Formula, Space group, System, Functional, Calculated band gap [eV], expt.
Li3CuO2, "Ibam, orthorhombic", -, r2SCANh, 2.94, -
KTl2CrF6, "Fm-3m, cubic", -, HSE06, 4.61, -
Rb2NiP2, "Imma, orthorhombic", -, HSE06, 0.00, -
AgI, "P6_3/mmc, hexagonal", -, HSE06, 1.98, "AgI (wurtzite, P63mc): band gap 2.8 eV (300 K)"
cubic SrNbO3, -, -, HSE06, 0.00, -
Cl, "Cmce, orthorhombic", non-spin-polarized, r2SCAN+U, 2.64, -
o-SiP2, "Pnma, orthorhombic", -, DD-RSH-CAM, 2.25, "optical gap 2.06 eV (5.5 K, A-exciton photoluminescence)"
Tl2SrCl4, P4/mmm, -, r²SCAN, 3.59, -